Computed values

Task: estimate the PBEsol result for the point defect Se_Cl in Cl6CsSnY (P312) (16.7% Se).
Answer: net spin moment of the cell 0.910 μB and largest spin moment on one atom 0.212 μB

Task: estimate the HSE12s result for Ni substituting for Pt in Sr5Pt2Sn (Fmmm) (1 in 8).
Answer: density of states within about 0.4 eV of the Fermi level 0.500 states/eV per atom

Task: estimate the r²SCAN+rVV10 result for a sheet of Bi2S2Te (R-3m) (1 layer).
Answer: calculated smallest direct gap 1.683 eV

Task: estimate the r2SCAN result for a neutral Y vacancy in YFeC (P42/mmc) (24-atom cell, from the pure elements).
Answer: formation energy 5.71 eV

Q: What does r2SCAN give for the (001) surface of YbPdZn (Pnma) (7.8 Å film)?
A: The work function is 2.76 eV.

Q: What does HSE06 give for Ti substituting for Cu in delafossite CuAlO2 (R-3m) (1 in 13)?
A: The lattice constant a is 2.858 Å, the lattice constant c is 17.05 Å, the mean distance from the doped site to its 2 nearest neighbours is 1.951 Å and the change in volume per atom is 0.869 %.

Task: estimate the r2SCAN result for O8V3Zn2 (C2/m) (remark: doubtful: the cell may not be fully relaxed).
Answer: lattice constant a 10.39 Å, lattice constant b 5.697 Å and lattice constant c 4.943 Å

Task: estimate the LDA result for the point defect Cs_i^{0} in Cs2Hg3Se4 (C2/m) (36-atom cell) (remark: doubtful: the moment doesn't fit the electron count, so bands are partly filled on this k-mesh).
Answer: calculated widest gap near the Fermi level 0.598 eV and calculated gap between filled and empty levels 0.000 eV
Measurements on undoped Cs2Hg3Se4 (Ibam) find an optical gap of 2.1 eV (at an unstated temperature).

Task: estimate the r2SCAN result for Ag substituting for Mo (next to 4 Nb and 4 W) in Nb3W2Mo4 (P-3m1) (1 in 16).
Answer: lattice constant a 4.512 Å, lattice constant c 8.374 Å, mean distance from the doped site to its 8 nearest neighbours 2.799 Å and change in volume per atom 0.340 %

Task: estimate the SCAN+rVV10 result for AgAu3Sc2 (P4mm).
Answer: density of states within about 0.2 eV of the Fermi level 0.335 states/eV per atom

Q: What does r²SCAN+D3(BJ) give for the point defect V_As^{0} (site 3 of 5) in Al7As8Ga (Amm2) (64-atom cell, from the pure elements) (remark: doubtful: it includes the strain energy of another functional's geometry)?
A: The formation energy is 4.85 eV.

Task: estimate the PBEsol result for WRh2Cu (I4/mmm).
Answer: density of states within about 0.2 eV of the Fermi level 0.446 states/eV per atom, mean Fermi velocity 5.582 10⁵ m/s, shear modulus (Hill average) 117.7 GPa, Young's modulus (Hill average) 310.6 GPa, elastic constant C11 370.2 GPa and elastic constant C12 230.8 GPa